{"compound": "Cu2ZnSiSe4", "space_group": "Pmn21", "method": "HSE", "calculated min. direct gap [eV]": 1.68, "calculated fundamental gap including spin–orbit effects [eV]": 1.64, "measured": "smallest direct gap 2.35 eV (wurtz-stannite, 300 K), band gap 2.2 eV (wurtz-stannite, indirect, E parallel to c, extrapolated to 0 K)"}
{"compound": "monoclinic O6Pb4Ti", "space_group": "Cc", "method": "HSE", "calculated min. direct gap [eV]": 3.37, "calculated fundamental gap including spin–orbit effects [eV]": 3.06}
{"compound": "argutite (germanium dioxide)", "method": "HSE", "calculated min. direct gap [eV]": 3.74, "measured": "band gap 4.68 eV (rutile)"}
{"compound": "orthorhombic Ba2O7Ta2", "space_group": "Cmcm", "method": "HSE", "calculated min. direct gap [eV]": 4.50, "calculated fundamental gap including spin–orbit effects [eV]": 4.44, "volumetric mass density [g/cc]": 7.61, "formation energy with respect to competing phases [meV per atom]": 5}
{"compound": "orthorhombic ordered HgTe0.25S0.75", "space_group": "Pmn21", "method": "HSE", "calculated min. direct gap [eV]": 0.28, "calculated fundamental gap including spin–orbit effects [eV]": 0.20}
{"compound": "cubic barium iron tantalate", "space_group": "Fm-3m", "method": "HSE", "calculated min. direct gap [eV]": 3.48, "volumetric mass density [g/cc]": 7.61, "formation energy with respect to competing phases [meV per atom]": -26}
{"compound": "ErMoO4Cl", "space_group": "C2/m", "method": "HSE", "remark": "4f levels left out", "calculated min. direct gap [eV]": 4.15, "calculated fundamental gap including spin–orbit effects [eV]": 3.73}
{"compound": "tetragonal AcBaFeMgO5", "space_group": "P4mm", "method": "HSE", "calculated min. direct gap [eV]": 3.59, "volumetric mass density [g/cc]": 6.84, "formation energy with respect to competing phases [meV per atom]": 45}
{"compound": "rhombohedral As2S2Sr3Zn2", "space_group": "R-3m", "method": "HSE", "calculated min. direct gap [eV]": 1.46}
{"compound": "Ba2AuI3", "space_group": "P21/m", "method": "r2SCANh", "calculated min. direct gap [eV]": 2.30, "calculated fundamental gap including spin–orbit effects [eV]": 2.27, "volumetric mass density [g/cc]": 5.93}
{"compound": "rhombohedral ordered Sc0.75Al0.25N", "space_group": "R-3m", "method": "HSE", "calculated min. direct gap [eV]": 2.66, "volumetric mass density [g/cc]": 4.30, "formation energy with respect to competing phases [meV per atom]": 104}
{"compound": "tetragonal ordered AgIn0.5Ga0.5Te2", "space_group": "I-4", "method": "HSE06+D3", "calculated min. direct gap [eV]": 1.27, "calculated fundamental gap including spin–orbit effects [eV]": 1.03, "volumetric mass density [g/cc]": 6.15, "formation energy with respect to competing phases [meV per atom]": 2, "measured": "AgIn0.5Ga0.5Te2 (alloy, I-42d): band gap 1.12 eV (film, 295 K, optical absorption edge), band gap 1.14 eV (film, optical absorption)"}
{"compound": "orthorhombic Au2Cd2O7", "space_group": "Imma", "method": "HSE", "calculated min. direct gap [eV]": 1.74}
{"compound": "orthorhombic tantalum pentoxide", "space_group": "Immm", "method": "HSE", "calculated min. direct gap [eV]": 4.89, "calculated fundamental gap including spin–orbit effects [eV]": 4.82, "volumetric mass density [g/cc]": 5.26, "formation energy with respect to competing phases [meV per atom]": 82, "measured": "Ta2O5 (Amm2): band gap 4.0 eV (powder, diffuse reflectance); Ta2O5 (phase not stated): band gap 3.9 eV; Ta2O5 (α, tetragonal): density 8.53 g/cm³ (X-ray)"}
{"compound": "scheelite-type erbium orthovanadate", "method": "HSE", "remark": "4f levels left out", "calculated min. direct gap [eV]": 4.27, "calculated fundamental gap including spin–orbit effects [eV]": 4.26}
{"compound": "tetragonal ordered In0.5Ga0.5N", "space_group": "P-4m2", "method": "HSE", "calculated min. direct gap [eV]": 1.20, "calculated fundamental gap including spin–orbit effects [eV]": 1.20, "volumetric mass density [g/cc]": 6.63, "formation energy with respect to competing phases [meV per atom]": 96, "measured": "In0.5Ga0.5N (alloy, wurtzite, P63mc): band gap 1.75 eV (film, 295 K, optical absorption)"}
{"compound": "monoclinic AgCl2SSc", "space_group": "P21/m", "method": "HSE", "calculated min. direct gap [eV]": 3.28, "calculated fundamental gap including spin–orbit effects [eV]": 3.04}
{"compound": "Al17P18H3", "space_group": "Cm", "method": "HSE", "calculated min. direct gap [eV]": 2.63}
{"compound": "rhombohedral BiFS13Ti6", "space_group": "R3", "method": "HSE06+D3", "calculated min. direct gap [eV]": 1.53, "volumetric mass density [g/cc]": 3.55, "formation energy with respect to competing phases [meV per atom]": 126}
{"compound": "orthorhombic F7KMgZr", "space_group": "Cmcm", "method": "HSE", "calculated min. direct gap [eV]": 8.38}
{"compound": "MgCd3Te4", "space_group": "I-42m", "method": "HSE", "calculated min. direct gap [eV]": 1.95, "calculated fundamental gap including spin–orbit effects [eV]": 1.66}
{"compound": "tetragonal As2O10Sr5", "space_group": "P4212", "method": "HSE", "calculated min. direct gap [eV]": 3.79, "volumetric mass density [g/cc]": 4.31, "formation energy with respect to competing phases [meV per atom]": 103}
{"compound": "CaPbScTaO6", "space_group": "R3", "method": "HSE", "calculated min. direct gap [eV]": 4.75, "calculated fundamental gap including spin–orbit effects [eV]": 4.40}
{"compound": "tetragonal BeCu2Se4Si", "space_group": "I-4", "method": "HSE", "calculated min. direct gap [eV]": 2.44, "volumetric mass density [g/cc]": 5.02, "formation energy with respect to competing phases [meV per atom]": -15}
{"compound": "orthorhombic Ac9As2N3Sb4", "space_group": "Pnma", "method": "HSE", "calculated min. direct gap [eV]": 0.71}
{"compound": "NaSr4GdYAl(BO3)6", "space_group": "P1", "method": "HSE", "calculated min. direct gap [eV]": 6.77}
{"compound": "Sr11P6O2", "space_group": "C2", "method": "r²SCAN", "calculated min. direct gap [eV]": 1.40}
{"compound": "P-phase NaNbO3", "space_group": "Pbcm", "method": "HSE", "calculated min. direct gap [eV]": 3.87, "measured": "smallest direct gap 4.45 eV (295 K, spectroscopic ellipsometry)"}
{"compound": "cubic AsErPd", "space_group": "F-43m", "method": "HSE", "remark": "4f levels left out", "calculated min. direct gap [eV]": 0.53}
{"compound": "rhombohedral P2S6Sn", "space_group": "R3", "method": "HSE06+D3", "calculated min. direct gap [eV]": 2.44, "calculated fundamental gap including spin–orbit effects [eV]": 2.30, "volumetric mass density [g/cc]": 3.20, "formation energy with respect to competing phases [meV per atom]": -44, "measured": "band gap 2.3 eV (layered rhombohedral R3, single crystal, UV-Vis-NIR transmission)"}
{"compound": "orthorhombic As3Cs5O10", "space_group": "P212121", "method": "HSE", "calculated min. direct gap [eV]": 5.33}
{"compound": "cubic HfOSe", "space_group": "P213", "method": "HSE", "calculated min. direct gap [eV]": 4.16, "calculated fundamental gap including spin–orbit effects [eV]": 3.19}